Simulation summary

Ru2LaNaO6 [Imm2]
functional: MACE-MPA-0 (machine-learned potential)
frequency of the lowest Γ-point optical mode (negative values denote imaginary frequencies): 75.47 cm⁻¹

RhAl3 [Pm-3m], +1% uniaxial strain along [111]
functional: PBEsol
frequency of the lowest Γ-point optical mode (negative values denote imaginary frequencies): 125.1 cm⁻¹

Al2BN3, 2D sheet, in-plane εxx = εyy = -1%
functional: PBEsol
frequency of the lowest Γ-point optical mode (negative values denote imaginary frequencies): 157.9 cm⁻¹

zinc-blende GaAs [F-43m], under uniaxial strain of -3% in the [001] direction, other dimensions fixed
functional: WC
frequency of the lowest Γ-point optical mode (negative values denote imaginary frequencies): 272.5 cm⁻¹

ferroelectric LiNbO3 [R3c]
functional: PBE
frequency of the lowest Γ-point optical mode (negative values denote imaginary frequencies): 143.2 cm⁻¹

6H-SiC
functional: PBE
frequency of the lowest Γ-point optical mode (negative values denote imaginary frequencies): 140.5 cm⁻¹
average ε∞: 7.111
n∞ (orientational average): 2.667
optical birefringence (extraordinary minus ordinary): 0.045
lab value: electronic permittivity = 6.7 (6H, 300 K), refractive index = 2.67 (α, 6H), size of the birefringence = 0.043 (6-layer polytype, at 589 nm, Thibault's sodium-light value)

Zr3HfO8 [I-42m]
functional: PBEsol
frequency of the lowest Γ-point optical mode (negative values denote imaginary frequencies): 85.31 cm⁻¹
average ε∞: 5.481
n∞ (orientational average): 2.341
optical birefringence (extraordinary minus ordinary): -0.123

ScNbO4 [P-4m2]
functional: r²SCAN
frequency of the lowest Γ-point optical mode (negative values denote imaginary frequencies): -150.6 cm⁻¹

Sn3TiO8 [Immm]
functional: r²SCAN
frequency of the lowest Γ-point optical mode (negative values denote imaginary frequencies): 104.6 cm⁻¹

GeSe, 2D sheet
functional: RPBE
remark: doubtful: it relaxed to a cell whose proportions differ from the given one's by over 8%
frequency of the lowest Γ-point optical mode (negative values denote imaginary frequencies): 69.25 cm⁻¹

rock-salt YSe [Fm-3m], (001) in-plane biaxial strain of -3%, no out-of-plane cell relaxation
functional: MACE-MPA-0 (machine-learned potential)
frequency of the lowest Γ-point optical mode (negative values denote imaginary frequencies): 171.2 cm⁻¹

PbSi2N4 [P21/m]
functional: PET-OMAD-S (machine-learned potential)
frequency of the lowest Γ-point optical mode (negative values denote imaginary frequencies): 27.94 cm⁻¹

CoMgO2 [R-3m]
functional: PET-OMat-S (machine-learned potential)
frequency of the lowest Γ-point optical mode (negative values denote imaginary frequencies): 219.2 cm⁻¹

theta-Al2O3, strained +1.12% in shear between [001] and [010]
functional: PBE
frequency of the lowest Γ-point optical mode (negative values denote imaginary frequencies): 188.9 cm⁻¹

trigonal Te
functional: r2SCAN+D3(BJ)
frequency of the lowest Γ-point optical mode (negative values denote imaginary frequencies): 89.20 cm⁻¹

AuHf2 [I4/mmm], under biaxial strain of +1.5% in the (001) plane
functional: revPBE
frequency of the lowest Γ-point optical mode (negative values denote imaginary frequencies): 82.00 cm⁻¹